DFT results

DFT-PBE predicts that Zr2CSn MAX phase [P63/mmc] (+1.6% uniaxial strain along [11-20]) has a density of states within about 0.2 eV of the Fermi level of 0.404 states/eV per atom, an energy relative to the unstrained cell of 2.486 meV/atom and a uniaxial stress, positive in tension of 2.881 GPa. DFT-PBE predicts that Al2 Ni1 Ru1 [P4/mmm, #123] (ε = +1.6% along [001], all other strain components zero) has a density of states within about 0.2 eV of the Fermi level of 0.363 states/eV per atom, a mean Fermi velocity of 5.186 10⁵ m/s, an energy relative to the unstrained cell of 3.022 meV/atom and a uniaxial stress, positive in tension of 4.728 GPa. WC gives fluorite-type lanthanum dihydride [Fm-3m, #225] a density of states within about 0.2 eV of the Fermi level of 0.329 states/eV per atom and a mean Fermi velocity of 4.947 10⁵ m/s. LDA (VWN) gives Hf3 Pt1 [P63/mmc, #194] (under 5 GPa pressure) a density of states within about 0.2 eV of the Fermi level of 0.992 states/eV per atom. DFT-PBEsol gives WOS [Cmmm] (+2% uniaxial strain along [100], other dimensions held) a density of states within about 0.2 eV of the Fermi level of 0.338 states/eV per atom, an energy relative to the unstrained cell of 8.257 meV/atom and a uniaxial stress, positive in tension of 9.373 GPa. DFT-PBE predicts that C2 Ta1 Zr1 [P-6m2, #187] (under 6 GPa pressure) has a density of states within about 0.2 eV of the Fermi level of 0.294 states/eV per atom and a mean Fermi velocity of 5.765 10⁵ m/s. DFT-PBE gives Al1 Cu1 Pd2 [P-6m2, #187] (under 4 GPa pressure) a density of states within about 0.2 eV of the Fermi level of 0.511 states/eV per atom. MS2 predicts that an atomically thin sheet of tantalum disulfide (TaS2) (isotropic in-plane strain of -1%) has a density of states within about 0.2 eV of the Fermi level of 0.466 states/eV per atom, an energy relative to the unstrained cell of 2.799 meV/atom and a mean in-plane stress, positive in tension of -1.314 N/m. DFT (LDA) predicts that aluminum monosulfide (AlS) [I4/mcm, #140] (under 2 GPa pressure) (remark: doubtful) has a density of states within about 0.2 eV of the Fermi level of 0.079 states/eV per atom. DFT-r2SCAN predicts that Au1 Pd1 Sn8 [C222, #21] (biaxial ε∥ = +2%, (001) plane) has a density of states within about 0.2 eV of the Fermi level of 0.417 states/eV per atom and a mean in-plane stress, positive in tension of 1.738 GPa. DFT (LDA) gives a sheet of Re3Se5S a density of states within about 0.2 eV of the Fermi level of 0.889 states/eV per atom and a largest spin moment on one atom of 0.005 μB. DFT-PBE predicts that α-cobalt (biaxial ε∥ = +0.8%, (0001) plane) has a density of states within about 0.2 eV of the Fermi level of 0.883 states/eV per atom, a mean Fermi velocity of 3.322 10⁵ m/s, a spin polarisation near the Fermi level of -64.63 %, a largest spin moment on one atom of 1.673 μB, an energy relative to the unstrained cell of 2.163 meV/atom and a mean in-plane stress, positive in tension of 3.555 GPa. In the lab, unstrained Co (P63/mmc) shows an ordered moment of 1.71 μB (powder, for Co).